Calculated properties

We ran r²SCAN0 on monoclinic RbAuCl4 (C2/c) (r2SCAN+rVV10 optimized structure) and found that its calculated lowest direct bandgap is 4.08 eV.
We ran r²SCANh on NaSmP2S6 (P21/c) (remark: 4f levels left out) and found that its calculated lowest direct bandgap is 3.89 eV.
We ran PBE0 on ErFeO3 (Pnma) (remark: 4f levels left out) and found that its calculated lowest direct bandgap is 4.42 eV. Measurements on ErFeO3 (Pnma) find a band gap of 2.1 eV (nanostructure).
We ran r²SCAN+rVV10 on monoclinic KPb2Cl5 (P21/c) (remark: it relaxed far from the starting structure) and found that its calculated lowest direct bandgap is 4.16 eV. Experimentally, it has a band gap of 4.79 eV (monoclinic).
We ran LAK on fluorapatite (Ca5(PO4)3F) and found that its calculated lowest direct bandgap is 6.38 eV.
We ran rev-vdW-DF2 on perovskite CaSnO3 and found that its calculated lowest direct bandgap is 2.61 eV.
We ran QSGW with the vertex on trigonal BiTeI (P3m1) (r2SCAN+rVV10 optimized structure) and found that its calculated lowest direct bandgap is 1.91 eV. Experimentally, BiTeI (P-3m1) has a band gap of 0.38 eV.
We ran revPBE on tetragonal Na3PS4 and found that its calculated lowest direct bandgap is 2.41 eV. In experiments on it, the band gap is 4.05 eV (powder, UV-vis diffuse reflectance).
We ran B3LYP on orthorhombic ZrGeTe4 (Cmc21) (r2SCAN+rVV10 optimized structure) (remark: it relaxed far from the starting structure) and found that its calculated lowest direct bandgap is 1.32 eV.
When celestine (SrSO4) (Pnma) is calculated with r²SCAN+rVV10, the calculated lowest direct bandgap is 7.08 eV.
We ran r²SCAN0 on tetragonal BaTiO3 (P4mm) (r²SCAN-relaxed geometry) and found that its calculated lowest direct bandgap is 4.80 eV. Experiment gives it a smallest direct gap of 3.05 eV (298 K, optical absorption).
We ran HISS on K2Te (Fm-3m) (on the r2SCAN+rVV10 structure) and found that its calculated lowest direct bandgap is 3.32 eV.